First-principles data

orthorhombic TiO2 (Pbcn, #60)
functional: HSE06 hybrid DFT
theoretical Eg^dir: 3.54 eV
lab value: TiO2 (anatase, I41/amd): smallest direct gap = 3.98 eV (experiment quoted from earlier work)

rhombohedral Na2ScInS4 (R-3m, #166)
functional: r2SCAN meta-GGA
average volume per atom: 20.5 Å³ per atom

cubic YRh2 (Fd-3m, #227), (111) face, slab: large
functional: BEEF-vdW, on RPBE's structures
BEEF-vdW hydrogen adsorption energy E_ads: -0.56 eV
BEEF-vdW adsorption energy of CH3: 0.04 eV
ΔE_H* − ΔE_CH3* (BEEF-vdW): -0.60 eV

monoclinic MgAuScO3 (P21/m, #11)
functional: the study of doping limits (r²SCAN, against HSE06's band edges)
n-type pinning energy below the CBM: 3.28 eV
VBM-referenced Fermi energy at the hole-doping limit: -0.81 eV

La3Rh2O7 (Cmc21)
functional: r2SCAN meta-GGA
remark: the magnetic order is undecided
largest local moment: 0.38 μB
spontaneous magnetization: 0.07 T
magnitude of the spin polarization at the Fermi level: 100 %
energetic preference for ferromagnetism over the lowest-lying alternative ordering: 0.0 meV per magnetic atom

monoclinic ordered Ge0.2Si0.8C (P21, #4), (301) face
functional: r2SCAN meta-GGA
surface energy σ: 2.75 J m-2

LiSr2Nb5O10 (Cmc21)
functional: DD-RSH-CAM with spin-orbit coupling
theoretical band gap: 2.20 eV

Bi2Te3O12 (P-3m1)
functional: r2SCAN meta-GGA
bulk modulus K: 78 GPa

hexagonal La15Ge9O (P63mc, #186)
functional: r2SCAN meta-GGA
G-modulus: 29 GPa
Young's modulus (Y): 73 GPa

cubic NaBaScWO6 (F-43m, #216), (100) face
functional: r2SCAN meta-GGA
IP: 4.73 eV

tetragonal Ta8Nb8InSe7 (P4mm, #99), (001) face, slab: large
functional: r²SCAN+rVV10
H adsorption energy with the functional used in this calculation: 0.01 eV
N adsorption energy with the functional used in this calculation: -1.82 eV
adsorption energy of H relative to that of N using this calculation's functional: 1.83 eV

rhombohedral Ba3In(BO3)3 (R-3, #148), (3-2-12) face
functional: r2SCAN meta-GGA
surface energy σ: 0.86 J m-2

Heusler Co2NbSn
functional: r2SCAN meta-GGA
magnetic moment: 0.75 μB per atom
lab value: saturation moment per atom = 0.13 μB (L2_1)

orthorhombic TaCoNi2 (Cmcm, #63)
functional: r2SCAN meta-GGA
average volume per atom: 11.9 Å³ per atom

trigonal Nb2C (P-3m1, #164)
functional: r2SCAN meta-GGA
bulk modulus K: 231 GPa

tetragonal ZnBeTe2 (I-42d, #122), (110) face
functional: the study of adsorption in HSE06+D4 (starting from r²SCAN's structures)
energy of adsorption of CO from the D4-corrected HSE06 hybrid functional: -0.86 eV

orthorhombic ZnBe3Se3S (Pmn21, #31), point defect Li_Be
functional: the study of a defect (r²SCAN+rVV10, against HSE06's band edges, with one trapped carrier's self-interaction removed)
defect formation energy E_f (EF at midgap, most favorable chemical potentials): -0.21 eV

rhombohedral ordered BSe0.5S0.5 (R3m, #160), point defect H_i
functional: the study of a defect in HSE06 (with r²SCAN+rVV10's lattice and size correction)
HSE06 donor ionization energy: 1.58 eV
defect acceptor ionization energy EA − EV calculated with HSE06: 1.16 eV
HSE06 depth of the defect's deepest level from the nearer band edge: 1.16 eV
formation energy of interstitial H⁺ at the valence band maximum (HSE06, relative to H2 gas): 1.43 eV

orthorhombic YRhO3 (Cmcm, #63)
functional: r²SCAN+rVV10
magnetic moment: 0.00 μB per atom

tetragonal NbMo2Au2 (I4/mmm, #139)
functional: vdW-DF-cx
E_form: 0.09 eV/atom

Mg2Be6Te3Se5 (P1)
functional: r²SCAN+rVV10
crystal density: 4.32 g/cm^3
decomposition energy ΔEd (compound minus competing phases): 62 meV atom⁻¹
cohesive energy Ec: 3.84 eV/atom

Ir2SnSb (P-6m2), (11-20) surface
functional: r2SCAN meta-GGA
E_vac − EF: 4.74 eV

cubic La3Pd20Ge6 (Fm-3m, #225)
functional: DFT (PBEsol)
Wulff-shape surface energy Σγ_hkl A_hkl/ΣA_hkl: 1.34 J m-2
flatness of the Wulff construction: 1
elongation ratio of the Wulff shape: 1
sphericity Ψ of the equilibrium particle shape: 0.95
formation energy ΔEf for a 5 nm crystallite: -0.502 eV/atom

hexagonal NaSnP (P63mc, #186), ion: Na, by: vacancy, directions: 1
functional: a search for hops corrected in HSE06 (with a learned potential, which alone relaxed some or all structures)
activation energy for sodium migration by the vacancy mechanism along the most favourable path, calculated with HSE06: 0.39 eV